- Cl6 Cu1 K2 Sc1 (R3): rev-vdW-DF2 volume 27.4 A^3/atom
- B1 O3 Sb1 Sr3 (P6₃/mmc): r²SCAN electron effective mass m* 0.86 m0
- HfN/HfO₂ (2.2 nm)/SiO₂ (0.7 nm) with 2 C and 1 N in the oxygen plane: PBE transistor threshold voltage VTH 0.128 V, base-10 logarithm of the gate leakage current density -4.89 A/cm², effective metal work function 4.34 eV, separation work 8.34 J m-2
- SiO2: α-quartz with 1 B, 1 Na and 1 H added, and 1 O removed, in charge state +2, structure ed6fe6: PBEsol energy difference ΔE with respect to the starting configuration 0.14 eV
- TiC electrode on a HfO₂/SiO₂ bilayer (1.8 nm/0.7 nm) with 3 oxygen-plane and 4 contact-plane vacancies: PBEsol separation work 9.09 J m-2
- Cu4 Rb1 S4 (P3̄m1): PBE E_form -0.37 eV per atom
- A15 Nb₃Rh(1 0 0) surface: r2SCAN+rVV10 surface formation energy 2.95 J m-2
- LaGeSi (I41md): PBEsol computed bandgap 0.00 eV
- Mg2 O3 Zn1(011̄2) surface (P3̄m1): r²SCAN surface formation energy 1.00 J m-2
- As6 Ni7 Sb2 (P3̄m1): r²SCAN E_form -0.25 eV per atom
- RbCaAs (P4/nmm): HSE06 computed bandgap 2.11 eV
- Au2 Si4 Sr1 Th2 (P6̄m2): PBE crystallographic density Dx 8.66 g/cm³, cohesive energy 5.01 eV per atom, DOS at the Fermi level 0.29 per eV per atom
- Ce1 H2 N2(2 0 1̄) surface (P2₁): r2SCAN+rVV10 ionisation energy 4.73 eV
- Co1 La1 Sn2 (Cmcm): r2SCAN+rVV10 crystallographic density Dx 7.81 g/cm³, energy above the lowest-energy combination of other phases 49 meV per atom, cohesive energy 4.56 eV per atom, DOS at the Fermi level 0.55 per eV per atom
- cubic perovskite LiSrH₃: r²SCAN volume 10.9 A^3/atom
- zircon-type YPO₄: HSE06 computed bandgap 7.83 eV; vs expt.: optical gap 8.55 eV (powder, 7 K, exciton peak in VUV luminescence excitation spectrum)
- C2 In1 Li1 N4 (Pbcn): r²SCAN volume 11.8 A^3/atom
- CuGa2PS6 (Cc), element: Cu, temperature: 600, vacancies: 0: PET-MAD, by classical dynamics (remark: an upper limit) log10 of the Cu tracer diffusivity D* (or its upper limit) from 600 K MD simulations of the pristine crystal with a universal ML force field -6.25 cm²/s, log ionic conductivity log₁₀ σ_Cu at 600 K, or its upper bound, from universal-potential MD simulations of the ideal crystal -2.09 S/cm
- Ge1 Ni4 Sm1 (Cmmm): r²SCAN E_form -0.46 eV per atom
- O4 S1 Zn1 (Cmcm): r²SCAN computed direct band gap 4.96 eV
- Cu1 Nb5 Sn3 (P6₃/mcm): r²SCAN volume 18.3 A^3/atom
- Ba2 Eu1 O3 (P3̄m1): r²SCAN maximum local magnetic moment 6.59 μ_B, magnetization 0.00 T, unsigned degree of spin polarisation at EF 0.0 %, energy gain of the FM state over the most stable alternative spin configuration -5 meV per magnetic atom
- C2 I1 P1 Sc4 (R3m): r2SCAN+rVV10 volume 17.6 A^3/atom
- crystal of WSe₂ grown at anion share 0.6 and a temperature of 1100 °C, with niobium doping of 10^20.7 per cm³: r2SCAN log₁₀ of the valence-band hole concentration in cm⁻³ 20.70, acceptor transition level relative to the VBM 0.0823 eV, log₁₀ solid solubility (cm⁻³) 21.08, supersaturation in energy terms -0.265 eV